formula; space group; case; functional; result; experiment
Sn2S3Se; P3m1; at 1.5 GPa; PBE+D3(BJ); V/N 21.6 Å^3/atom; -
V₅BO₉; No. 36; -; DFT-r2SCAN; largest local spin magnetic moment μ_spin 1.940 Bohr magnetons; -
cotunnite-type SnCl₂; No. 62; -; HSE06@PBE; calculated smallest valence-to-conduction band gap at the same k-point 4.248 eV; band gap = 3.9 eV
LiAgF2; R-3m; -; DFT-PBEsol; heat of formation -1.95 eV atom⁻¹; -
Na3AsSe4; P-421c; -; SevenNet-l3i5 (machine-learned potential); heat of formation -0.72 eV atom⁻¹; -
FeB-type HfSi; -; biaxially strained by -1% in the (001) plane; PET-MAD-S 1.6 (machine-learned potential); "energy difference ΔE with respect to the unstrained lattice 3.343 meV/atom; mean in-plane stress σ∥ (positive = tensile) -3.229 GPa"; -
GeSi7; Cm; started as Cm; SevenNet-0 (machine-learned potential); V/N 20.8 Å^3/atom; -
Sb₂SSeI₂; -; 2D slab, in-plane εxx = εyy = -3%; PBEsol+D3(BJ); calculated bandgap 1.71 eV; -
rock-salt TiN; Fm-3m; -; RPBE; "electronic density of states near the Fermi level (within about 0.2 eV) 0.440 states/eV per atom; average vF 6.841 10⁵ m/s; Voigt–Reuss–Hill shear modulus 174.4 GPa; Hill Young's modulus EH 429.1 GPa; elastic stiffness c11 542.1 GPa; elastic stiffness c12 125.9 GPa"; shear modulus = 192 GPa (cubic), Young's modulus = 350 GPa, C11 = 631 GPa (cubic), C12 = 165 GPa (cubic)
WPCl; -; 2D slab, in-plane εxx = εyy = +1%; DFT-PBEsol; calculated bandgap 0.82 eV; -
MoReS₂Se₂; No. 187; biaxially strained by +1.5% in the (0001) plane; r²SCAN+D3(BJ); strain along the (0001) plane normal -1.305 %; -
Na6SbBi; P-6m2; -; DFT-r2SCAN; wavenumber of the lowest-lying optical phonon at the Brillouin zone centre (negative if imaginary) 43.26 1/cm; -
InGaSe2; P-6m2; -; PBE+D3(BJ); "crystal density 5.279 g/cm^3; mean NN distance 2.557 Å; cell length a 3.896 Å; c-axis length 16.39 Å; ⟨dNN⟩ (Se site, 3-fold coordination) 2.572 Å"; -
InGaZnO4; R3m; +1% uniaxial strain along [11-20]; PBE+D3(BJ); V/N 12.1 Å^3/atom; -
GaAlCO; P63mc; -; DFT-PBEsol; wavenumber of the lowest-lying optical phonon at the Brillouin zone centre (negative if imaginary) 75.45 1/cm; -
SnSi₂O₆; No. 21; -; DFT (LDA); V/N 16.0 Å^3/atom; -
BeO; No. 225; -; GW (G0W0@PBE); calculated smallest valence-to-conduction band gap at the same k-point 11.20 eV; BeO (P63mc): band gap = 10.6 eV
δ-H₃AlO₃; -; -; MACE-MPA-0 (machine-learned potential); heat of formation -1.91 eV atom⁻¹; H3AlO3 (phase not stated): formation enthalpy = -306.2 kcal/mol
Zn₄GeSiO₈; No. 82; -; SevenNet-l3i5 (machine-learned potential); heat of formation -1.79 eV atom⁻¹; -
HgMnSe₂; No. 160; -; PW91; V/N 28.0 Å^3/atom; -
SrGeCO; No. 156; -; MACE-MPA-0 (machine-learned potential); heat of formation -0.73 eV atom⁻¹; -
CdHgSSe; No. 156; ε_[112̄0] = -1.5%, uniaxial; DFT (LDA); V/N 25.5 Å^3/atom; -
ZnAl2O4; Fd-3m; on the lattice of ZnGa2O4; DFT-PBEsol; calculated bandgap 3.32 eV; -
La2ScGaO6; P21/c; -; DFT-PBEsol; bulk elastic modulus 171 GPa; -
MgZn4S3Se2; R3m; -; DFT-PBE; V/N 22.6 Å^3/atom; -
PbO; No. 36; constrained to the SnO lattice; HSE06@PBE; calculated bandgap 2.44 eV; unstrained PbO (tetragonal alpha-PbO, P4/nmm): band gap = 1.9 eV (optical measurement)
Fe₂PCl; -; 2D slab; DFT-PBEsol; "cell length a 3.414 Å; height difference Δz between the highest and lowest atoms 3.156 Å; longest Fe–neighbour distance in the first coordination sphere 2.414 Å"; -
Ga2NAs; P3m1; -; DFT (LDA); V/N 16.4 Å^3/atom; -
Sb₂STe₂; -; 2D slab, in-plane εxx = εyy = -1.2%; DFT-PBE; VBM depth below vacuum 5.12 eV; -
BiSbSeTe₂; No. 160; +2.4% [0001] uniaxial strain, lateral dimensions fixed; PBE+D3(BJ); "mean NN distance 3.024 Å; minimum distance from Bi to its nearest neighbors 3.048 Å; longest Bi–neighbour distance in the first coordination sphere 3.081 Å"; -
diamond cubic Sn; -; -; CHGNet 0.3.0 (machine-learned potential); "elastic stiffness c11 38.14 GPa; elastic stiffness c12 44.76 GPa; elastic stiffness c44 -9.76 GPa"; C11 = 69 GPa (cubic, single crystal), C12 = 33 GPa (inelastic neutron scattering data), C44 = 36 GPa (gray tin (α), single crystal)
ErNiGa₄; No. 63; -; DFT-PBE; "cell length a 4.092 Å; cell parameter along the b axis 15.20 Å; c-axis length 6.585 Å"; -